Computed values

TiRu (space group Pm-3m) (at 3 gigapascals) was studied in SevenNet-0 (machine-learned potential), where its atomic volume equals 14.5 A^3/atom. As measured, TiRu (Pm-3m) at ambient pressure has a volume of 14.47 Å³/atom (diffraction).

Within PBE+D3(BJ), Zr2Br5Cl3 (space group P1) (-2.4% equibiaxial strain in (010)) is found to have an atomic volume of 29.7 A^3/atom.

rutile SnO2 was studied in GGA-PBE, where its atomic volume equals 12.6 A^3/atom. In experiments on SnO2 (P42/mnm), the volume is 11.97 Å³/atom (diffraction).

Y2InGaO6 (space group P-6m2) (under uniaxial strain of +2% in the [1-100] direction) was studied in r²SCAN, where its atomic volume equals 13.4 A^3/atom.

Within Stillinger-Weber (force field), Zn2SeTe (space group P3m1) is found to have an atomic volume of 25.6 A^3/atom.

Hf3NbO8 (space group Pm-3m) (at 4.5 gigapascals) was studied in GGA-PBE, where its atomic volume equals 10.5 A^3/atom.

Hg8S2Se3Te3 (space group Pm) was studied in PET-MAD-S 1.6 (machine-learned potential), where its atomic volume equals 30.9 A^3/atom.

CdZn2O3 (space group P3m1) was studied in RPBE, where its atomic volume equals 14.3 A^3/atom.

W2AlC (space group P63/mmc) was studied in MS2, where its atomic volume equals 12.9 A^3/atom.

Within GGA-PBEsol, Ni3Sn4 (space group C2/m) (+0.8% equibiaxial strain in (010)) is found to have an atomic volume of 17.6 A^3/atom. In the lab, unstrained Ni3Sn4 (C2/m) shows a volume of 17.86 Å³/atom (diffraction).

PtNiSi (space group F-43m) was studied in r²SCAN, where its atomic volume equals 14.5 A^3/atom.

zinc-blende SiGe (space group F-43m) was studied in r²SCAN, where its atomic volume equals 21.5 A^3/atom.

Pb2CdSn3Te6 (space group P4/mmm) was studied in optB86b-vdW, where its atomic volume equals 32.2 A^3/atom.

SnSi3 (space group Fmm2) was studied in GGA-PBEsol, where its atomic volume equals 25.1 A^3/atom.

Within rev-vdW-DF2, TaNbN2 (space group P-6m2) is found to have an atomic volume of 10.8 A^3/atom.

Within GGA-PBEsol, Pb2HfTiO6 (space group Pmm2) (under uniaxial strain of -1% in the [010] direction) is found to have an atomic volume of 13.3 A^3/atom.

Within GGA-PBE, Ag2FeSnS4 (space group I-42m) is found to have an atomic volume of 23.7 A^3/atom. In the lab, it shows a volume of 22.57 Å³/atom (diffraction).

Within PBE+U, FeV2O5 (space group Cmcm) is found to have an atomic volume of 11.8 A^3/atom.

Within rev-vdW-DF2, TiSn2SSe5 (space group P3m1) is found to have an atomic volume of 24.3 A^3/atom.

ZrNbC2 (space group P4/mmm) was studied in GGA-PBEsol, where its atomic volume equals 11.8 A^3/atom.

Ti (space group Im-3m) was studied in GGA-PBE, where its atomic volume equals 17.2 A^3/atom. Measurements on it find a volume of 17.68 Å³/atom (298 K, diffraction).

Within r²SCAN, SnGe2O6 (space group C2) (ordered, space group C2, 33% unlike pairs) is found to have an atomic volume of 14.5 A^3/atom.

Within PET-MAD-S 1.6+D3(BJ) (machine-learned potential), In2SeS (space group P-6m2) (+1% biaxial strain in the (0001) plane) is found to have an atomic volume of 28.2 A^3/atom.

Within MACE-MPA-0 (machine-learned potential), ZrSb2 (space group Fddd) (-2.25% equibiaxial strain in (100)) is found to have an atomic volume of 22.4 A^3/atom. In the lab, unstrained ZrSb2 (Pnnm) shows a volume of 24.13 Å³/atom (diffraction).